TiRu5Si4 (space group P4/mmm) by r²SCAN+D3(BJ) => density of states within about 0.4 eV of the Fermi energy 0.226 states/eV per atom
tetragonal ytterbium copper arsenide (YbCuAs2) (space group P4/nmm), tin replacing arsenic (8-fold site), substitution level 1/16 by r2SCAN (remark: doubtful) => density of states within about 0.4 eV of the Fermi energy 2.203 states/eV per atom
monoclinic lithium ruthenium oxide (Li3RuO4) (space group P2/c), neutral lithium-site vacancy (site 1 of 3), 32-atom simulation cell by r2SCAN => total magnetization of the cell 1 Bohr magnetons, highest spin moment of any atom 1.630 Bohr magnetons
monoclinic As6 Ga7 P1 (space group Cm), neutral gallium-site vacancy (site 6 of 7), 42-atom simulation cell by PBEsol (remark: doubtful: the moment doesn't fit the electron count, so bands are partly filled on this k-mesh) => total magnetization of the cell 0.637 Bohr magnetons, highest spin moment of any atom 0.068 Bohr magnetons
hexagonal scandium iridium arsenide (Sc6IrAs2) (space group P-62m), (10-10) face, film thickness 12.6 Å by HSE12s (remark: doubtful: it includes the strain energy of another functional's geometry) => surface energy per unit area 0.85 J/m^2
HfPdZn4 (space group P6/mmm), neutral B interstitial, 36-atom cell, from the pure elements by PBEsol => energy of formation 1.10 eV
orthorhombic ZrCuGa intermetallic (space group Pnma), (0 1 0) face, film thickness 6.2 Å by GAM (remark: doubtful: it includes the strain energy of another functional's geometry) => surface energy per unit area 1.84 J/m^2
MgNi2Ga intermetallic, (110)-oriented slab, film thickness ~8 Å by PBEsol => lattice parameter a 4.129 Å, b lattice parameter 5.991 Å, mean NN distance 2.456 Å, out-of-plane distance between the outermost atoms 6.612 Å
triclinic Fe2Co3Pt3Ni4 intermetallic (space group P-1) by r2SCAN => mean nearest-neighbour (NN) distance of cobalt for a coordination number of 12 2.586 Å
tetragonal chromium palladium telluride (CrPd5Te) (space group P4/mmm) by PBEsol (remark: not the ground state) => density of states within about 0.4 eV of the Fermi energy 0.837 states/eV per atom, electron spin polarization in an energy window around EF 62.79 %, highest spin moment of any atom 3.252 Bohr magnetons
rhombohedral ordered Ga0.25Al0.75As (space group R3m), neutral gallium-site vacancy (site 2 of 2), 48-atom simulation cell by r2SCAN => mean outward displacement of first-shell atoms from the defect site -0.199 Å, displacement d_max of the most displaced host atom 0.228 Å
trigonal scandium ruthenium telluride (Sc6RuTe2) (space group P31m), selenium replacing tellurium, substitution level 1/6 by r2SCAN => lattice parameter a 7.679 Å, lattice constant c 3.844 Å, average nearest-neighbor distance at the 9-coordinate dopant site 2.957 Å, ΔV/V (per-atom volumes) -1.286 %
tetragonal Fe4Pt3Pd intermetallic (space group P4/mmm), neutral iron-site vacancy, vs. pure elements, 32 atoms/cell by PBEsol => energy of formation 1.70 eV
monoclinic magnesium mercury telluride (MgHg2Te3) (space group Cc), (0 1 0) face, film thickness 13.7 Å by PET-OMat-S+D3(BJ) (machine-learned potential) => surface energy per unit area 0.36 J/m^2
tetragonal Ta3PdPt2 intermetallic (space group P4/mmm) by PBEsol+DMFT => calculated band gap 0.00 eV
hexagonal C1 F1 K1 Mn1 O3 (space group P-6c2), gold replacing manganese, substitution level 1/6 by r2SCAN (remark: not the ground state) => total magnetization of the cell 24 Bohr magnetons, highest spin moment of any atom 4.384 Bohr magnetons
YCuS2 (space group P21/c), neutral Cu vacancy, 32-atom cell, from the pure elements by r2SCAN => energy of formation 0.60 eV
orthorhombic Ta3W2Mo intermetallic (space group Cmmm), (0 1 0) face, film thickness 13.6 Å by PBEsol => surface energy per unit area 3.07 J/m^2
tetragonal calcium cobalt phosphide (CaCo2P2) (space group P4/nmm), (1 0 0) face, film thickness 11.5 Å by HISS => work function φ 3.85 eV
tetragonal Ti5WZn2 intermetallic (space group I4/mmm), (1 0 0) face, film thickness 6.8 Å by r2SCAN => work function φ 4.34 eV
rhombohedral Au5Sn intermetallic (space group R32), zirconium replacing tin, substitution level 1/4 by r2SCAN => density of states within about 0.4 eV of the Fermi energy 0.319 states/eV per atom
tetragonal La3ScZn4 intermetallic (space group P4/mmm), titanium replacing scandium, substitution level 1/4 by LDA (remark: doubtful: it includes the strain energy of another functional's geometry) => energy of substitution 0.63 eV
rhombohedral Cd2 S2 Se1 Zn1 (space group R3), tellurium replacing selenium (next to 4 Cd), substitution level 1/4 by r2SCAN => energy of substitution 0.83 eV
La6Rh10Pt2Ga3As9 (space group C2), close pair by optB88-vdW (remark: doubtful: it includes the strain energy of another functional's geometry) => pair interaction energy E_int (negative values indicate attraction) -0.237 eV
orthorhombic ordered Hf1.5Zr0.5Co (space group Pmc21), nickel replacing cobalt (next to 5 Hf and 2 Zr), substitution level 1/8 by HSE06 => density of states within about 0.4 eV of the Fermi energy 0.516 states/eV per atom
orthorhombic Ag3CuIn intermetallic (space group Pnma) by r2SCAN => lattice parameter a 6.841 Å, b lattice parameter 3.119 Å, lattice constant c 15.96 Å, theoretical density 9.792 g cm⁻³, mean NN distance 2.692 Å, separation of the closest pair of atoms 2.458 Å
trigonal magnesium zinc oxide (MgZn2O3) (space group P-3m1), (11-20) face, film thickness 9.0 Å by TM => calculated band gap 0.78 eV; vs measured: MgZn2O3 (alloy, P63mc): band gap = 3.99 eV (film, optical transmission)
rhombohedral silver nickel telluride (AgNiTe2) (space group R-3m), magnesium replacing silver, substitution level 1/7 by HSE06 => energy of substitution -0.94 eV
titanium(IV) oxide-II (space group Pbcn), tellurium replacing titanium, substitution level 1/8 by DD-RSH-CAM => calculated largest Eg near the Fermi energy 3.022 eV, calculated energy gap between occupied and unoccupied states 3.022 eV; vs measured: TiO2 (Pbcn): band gap = 3.18 eV (powder, nanostructure, valence-loss EELS and UV-VIS diffuse reflectance)
trigonal ordered Zr0.25Ti0.75Zn2 (space group P3m1), neutral titanium-site vacancy (next to 4 Ti and 12 Zn), 36-atom simulation cell by PBEsol => density of states within about 0.4 eV of the Fermi energy 0.727 states/eV per atom, electron spin polarization in an energy window around EF -10.18 %, total magnetization of the cell 11.18 Bohr magnetons, highest spin moment of any atom 1.138 Bohr magnetons
MgTiPd14 (space group P4/mmm) by WC => density of states within about 0.4 eV of the Fermi energy 1.064 states/eV per atom
Sr2MgRhO6 (space group I4/m), neutral Sr vacancy, 30-atom cell by vdW-DF-C09 (remark: not the ground state) => density of states within about 0.4 eV of the Fermi energy 0.754 states/eV per atom